Calculated properties

WC predicts that TiP-type ZrAs (P63/mmc) has a calculated band gap of 0.00 eV. In experiments on it, the band gap is 0 eV (metallic, no gap).
HSE06 hybrid DFT gives AuCu3OS (R3m) a calculated band gap of 2.47 eV.